Calculated properties

B1 N1 [F$\bar{4}$3m, #216], +0.75% shear deformation between [110] and [001]; PBEsol (remark: without LO-TO splitting); top zone-centre optical mode 1057 cm^-1; vs measured: unstrained B1 N1 (zinc blende, F-43m): highest zone-centre phonon = 1055 cm⁻¹ (UV Raman)
Ag2 Au1 [C2/m, #12], (001) biaxial strain, ε = -1.5%; HSE06; electronic density of states near the Fermi level (within about 0.2 eV) 0.220 states/eV per atom; energy difference ΔE with respect to the unstrained lattice 4.109 meV atom⁻¹; average in-plane normal stress (+ tensile, − compressive) -2.523 GPa
B2 NiAl [Pm-3m]; PBEsol+DMFT; long-time d-shell moment in the paramagnet (maximum over sites) 0.049 μ_B; maximum instantaneous local moment of a d shell 0.931 μ_B; quasiparticle mass enhancement factor m*/m$_{b}$ 1.160
Ga1 Mg1 Ni2 [P4/mmm, #123]; HISS (remark: doubtful: it relaxed to a cell whose proportions differ from the given one's by over 8%); Θ$_{D}$ (elastic) 385.7 K
NiAg7 [Fm-3m]; PBEsol; electronic density of states near the Fermi level (within about 0.2 eV) 0.298 states/eV per atom; G$_{Hill}$ 42.33 GPa; Hill-averaged Young's modulus 114.5 GPa; c$_{11}$ 160.0 GPa; c$_{12}$ 114.0 GPa; c$_{44}$ 63.64 GPa
Cu2 In1 Ta1 [Fm$\bar{3}$m, #225], (110) biaxial strain, ε = +3%; HSE06 (remark: without LO-TO splitting); top zone-centre optical mode 189 cm^-1
KSrHgAs [F-43m]; PET-MAD-S 1.6 (machine-learned potential); bulk modulus K 31 GPa
Al3 Li2 Sr1 [P6/mmm, #191]; LDA; atomic volume 19.5 Å3/atom
Ca3GeO5 [P-43m]; r2SCAN+rVV10; calculated VBM–CBM gap 3.02 eV
B4 Ca2 Co2 Rh3 [Fmmm, #69]; PBEsol; calculated VBM–CBM gap 0.00 eV
Co1 Fe2 Ir6 [P$\bar{3}$1m, #162], (0001) biaxial strain, ε = +4.5%; r2SCAN; atomic volume 14.4 Å3/atom
Ag1 Cd1 Cu1 S3 Se1 Sn1 [P1, #1], (010) biaxial strain, ε = -1.5%; HISS; calculated lowest direct band-gap energy E$_{dir}$ 1.699 eV; energy difference ΔE with respect to the unstrained lattice 2.627 meV atom⁻¹; average in-plane normal stress (+ tensile, − compressive) -1.190 GPa
Eu1 Rh1 Si1 [P4/nmm, #129]; HSE06 (remark: doubtful: it relaxed to a cell whose proportions differ from the given one's by over 8%); transverse wave speed c$_{T}$ in a polycrystalline solid 2.273 km/s; Θ$_{D}$ (elastic) 263.0 K
Be2Si2BiSb3 [C2]; PBEsol (remark: doubtful); mean clamped-ion dielectric constant 14.99; direction-averaged n(0) 3.871
Cu4TiS4 [I-42m]; SCAN; calculated lowest direct band-gap energy E$_{dir}$ 1.902 eV
Cr1 Hf2 N1 [P6$_{3}$/mmc, #194]; HSE06 (remark: not the ground state; doubtful); min. optical phonon freq. at Γ (imag. as negative) 30.90 cm^-1
ordered LaZr$_{0.5}$Ti$_{0.5}$Ge [Immm, #71]; PBEsol (remark: without LO-TO splitting); top zone-centre optical mode 243 cm^-1
Cu1 Fe2 Ru1 Si4 Sr2 [C222, #21]; LDA; calculated VBM–CBM gap 0.00 eV
F6 N1 O2 V1 [Cmmm, #65], under 4 GPa pressure; PET-OMat-S+D3(BJ) (machine-learned potential); atomic volume 11.5 Å3/atom
N3 Nb1 Ti1 V1 [Cm, #8]; PBEsol (remark: without LO-TO splitting); top zone-centre optical mode 661 cm^-1
ordered Si$_{0.5}$Ge$_{0.5}$ [P6$_{3}$mc, #186]; LDA; min. optical phonon freq. at Γ (imag. as negative) 61.23 cm^-1
Cd1 Pb3 Se2 Te2 [R3m, #160]; r2SCAN; hole eff. mass (directional harmonic avg.) 0.524 m0
Al7 Zn2 [P$\bar{3}$1m, #162]; PBEsol (remark: doubtful); phonon-limited basal-plane resistivity at 300 K 3.887 uOhm cm; λ$_{e}$-ph 0.468
Ge1 Hf2 [I4/mcm, #140], (001) biaxial strain, ε = -1%; PET-OMat-S (machine-learned potential); energy difference ΔE with respect to the unstrained lattice 3.487 meV atom⁻¹; average in-plane normal stress (+ tensile, − compressive) -2.835 GPa